Calculated properties

1. Y₂VO₅ in C2/c, No. 15: HSE06 hybrid DFT Young's modulus E from the HSE06 hybrid functional 128 GPa, elastic shear modulus 50.7 GPa, modulus of volume elasticity 90 GPa, minimum single-crystal shear modulus G_min 27.2 GPa
2. Dy3CrS6 in Pnnm: HSE06 hybrid DFT Young's modulus E from the HSE06 hybrid functional 127 GPa, elastic shear modulus 50 GPa, HSE06 bulk modulus 92 GPa, isotropic aggregate Poisson's ratio 0.269
3. MgNi4O8 in R-3m: HSE06 hybrid DFT Young's modulus E from the HSE06 hybrid functional 189 GPa, shear modulus calculated with the HSE06 hybrid functional 76 GPa, modulus of volume elasticity 121.4 GPa
4. pseudobrookite-type cobalt dititanate: HSE06 hybrid DFT Young's modulus E from the HSE06 hybrid functional 194 GPa, shear modulus calculated with the HSE06 hybrid functional 73 GPa, modulus of volume elasticity 192.7 GPa
5. CuMn₂V₃(PO₄)₆ in P1, No. 1: HSE06 hybrid DFT Young's modulus E from the HSE06 hybrid functional 120 GPa, elastic shear modulus 44.5 GPa, HSE06 bulk modulus 133 GPa
6. hedenbergite (CaFeSi₂O₆): HSE06 hybrid DFT Young's modulus E from the HSE06 hybrid functional 125 GPa, elastic shear modulus 48 GPa, modulus of volume elasticity 108 GPa, minimum single-crystal shear modulus G_min 21.6 GPa, universal anisotropy index 1.625; vs experiment: shear modulus 61 GPa (hedenbergite, single crystal, 298 K, isotropic aggregate value), bulk modulus 120 GPa (hedenbergite)
7. clinopyroxene CaMnSi₂O₆: HSE06 hybrid DFT Young's modulus E from the HSE06 hybrid functional 137 GPa, elastic shear modulus 54 GPa, modulus of volume elasticity 97 GPa, minimum single-crystal shear modulus G_min 32.5 GPa, universal anisotropy index 0.991; vs experiment: bulk modulus 97.3 GPa (single crystal, high-pressure single-crystal X-ray diffraction)
8. Ni₂Mo₃O₈ in P6₃mc, No. 186: HSE06 hybrid DFT Young's modulus E from the HSE06 hybrid functional 174 GPa, elastic shear modulus 64 GPa, modulus of volume elasticity 194 GPa, longitudinal sound velocity 6.67 km s⁻¹